First-principles data

r²SCAN predicts that Al1 La1 O9 Si3 in P-6c2 has a density of 3.85 g/cm³, an energy above competing phases of 40 meV/atom and a cohesive energy of 6.58 eV/atom. r²SCAN predicts that Al1 Ga1 O3 in Pna21 has a binding energy of a hydrogen-like donor of 35.87 meV, an orbital radius of a hydrogen-like donor of 15.2 Å and a static permittivity that screens a point charge of 13.1. r2SCAN+rVV10 predicts that LiIrSe2 in P-3m1 has a magnetic moment of 0.00 μB/atom. r2SCAN+rVV10 gives Al2 Ge1 Se6 Si1 in P1 a density of 3.90 g/cm³, an energy above competing phases of 71 meV/atom and a cohesive energy of 3.88 eV/atom. PBE gives the Ga1 Re1(001) surface in P4/nmm a surface energy of 1.24 J/m2. PBE gives Lu1 Ru2 Ti1 in Fm-3m a calculated band gap of 0.00 eV. Our DFT code (r2SCAN, Freysoldt) gives 10^19 cm⁻³ Si in AlGaN with 30% Al, grown at 1150 °C and Δμ(N) = −1 eV (remark: the most electrons that any dose of the donor gives) a log10 of the doping limit per cm³ of 20.04. r²SCAN predicts that Cu1 Si1 Tm1 in P63/mmc has a formation energy of -0.73 eV/atom. r2SCAN+rVV10 predicts that the Li1 Si1 Y1(11-21) surface in P-62m has a surface energy of 1.33 J/m2. rev-vdW-DF2 predicts that Be1 I16 Pb7 in Cm has a formation energy of -0.59 eV/atom. r²SCAN predicts that Cl1 Cs1 I5 Rb1 Sn2 in Pmc21 has a magnetic moment of 0.00 μB/atom. PBE predicts that Au1 In1 Mg1 Pd1 in P4/nmm has a density of 10.15 g/cm³, an energy above competing phases of 20 meV/atom, a cohesive energy of 3.18 eV/atom and a states at Fermi level of 0.31 per eV per atom. HSE06 predicts that Bi1 Cd1 Cl1 O2 in Cmcm has a calculated band gap of 3.00 eV. r2SCAN+rVV10 predicts that CrCl2 in P21/c has a magnetic moment of 0.00 μB/atom. Our DFT code (PBEsol) predicts that Si: silicon with 1 B added and 4 Si removed, in charge state −2, structure f45c5e has an energy from the start of -1.83 eV. rev-vdW-DF2 predicts that 3R-tantalum diselenide has a volume of 22.0 Å³/atom. In experiments on TaSe2 (P63/mmc), the volume is 21.75 Å³/atom (diffraction). PBE gives Pt3TlGa2 in P6/mmm a density of 13.82 g/cm³, an energy above competing phases of 134 meV/atom, a cohesive energy of 4.33 eV/atom and a states at Fermi level of 0.43 per eV per atom. r²SCAN gives the Pd1 Ta2(001) surface in P4/nmm a surface energy of 1.80 J/m2. r2SCAN+rVV10 gives cubic potassium hexabromostannate in Fm-3m a volume of 32.1 Å³/atom. r²SCAN gives NaBaH3 in Pm-3m a volume of 15.3 Å³/atom. r2SCAN+rVV10 predicts that ThCr2Si2-type SrPd2Sb2 in I4/mmm has a formation energy of -0.81 eV/atom. VASP (PBEsol with hybrid band edges) predicts that zinc-doped GaAs with a dopant concentration of 10^17.9 cm⁻³, grown at 750 °C and anion share 0.5 (remark: in holes, at the solubility limit) has a log10 of the doping limit per cm³ of 19.78. DD-r2SCANH with spin-orbit coupling gives Be3 O4 Sr1 in P-62c an excess of the least direct gap over the band gap by DD-r2SCANH of 0.00 eV. r²SCAN gives Cs5 Gd1 O4 in P21 a density of 5.13 g/cm³, an energy above competing phases of 6 meV/atom and a cohesive energy of 3.67 eV/atom. HSE06 gives F2 K1 Tl1 in P21/c a calculated least direct gap of 4.56 eV. PBEsol gives Ga1 Rh1 Zr1 in Pnma a volume of 16.6 Å³/atom. HSE06 gives Pt1 Ra2 in Fm-3m a calculated band gap of 0.00 eV. r2SCAN+rVV10 gives Rb3SbTe4 in R3c a formation energy of -0.81 eV/atom. VASP (PBEsol) predicts that nitrogen-doped MgTe containing 10 mol% ZnTe, with a dopant concentration of 10^15.6 cm⁻³, after growth in 10^0 bar of hydrogen at 300 °C and anion share 0.7 has a log10 of the holes per cm³ of 12.92 and a supersaturation of 0.136 eV. Our DFT code (PBE) predicts that Pt/Ru(0001) at −1.5% strain, 400 °C, 100 Pa (remark: counted from water less hydrogen) has an energy of adsorbed O of 1.93 eV. r²SCAN predicts that the Cu1 Sb1 Sr1(0001) surface in P63/mmc has a surface energy of 0.94 J/m2. r²SCAN gives In1 Pt2 Sr2 in C2/c a density of 8.97 g/cm³, an energy above competing phases of -30 meV/atom, a cohesive energy of 4.38 eV/atom and a states at Fermi level of 0.34 per eV per atom.